Lattice constant a: calculated and measured

### TmMn6Ge6 (P6/mmm)
| source | value | notes |
|---|---|---|
| PBE | 5.173 Å | calculated |
| measured | 5.211 Å | diffraction |
| measured | 5.207 Å | diffraction |
| measured | 5.219 Å | - |

### G-phase Hf6Co16Si7
| source | value | notes |
|---|---|---|
| PBE | 11.33 Å | calculated |
| measured | 11.404 Å | Th6Mn23 type (G phase) |

### NdAl3B4O12 (R32)
| source | value | notes |
|---|---|---|
| PBEsol | 9.344 Å | calculated |
| measured | 9.342 Å | huntite |
| measured | 9.341 Å | huntite type, single crystal |

### EuGe3 (P63/mmc)
| source | value | notes |
|---|---|---|
| PBEsol | 6.215 Å | calculated |
| measured | 6.409 Å | 293 K, synchrotron powder XRD |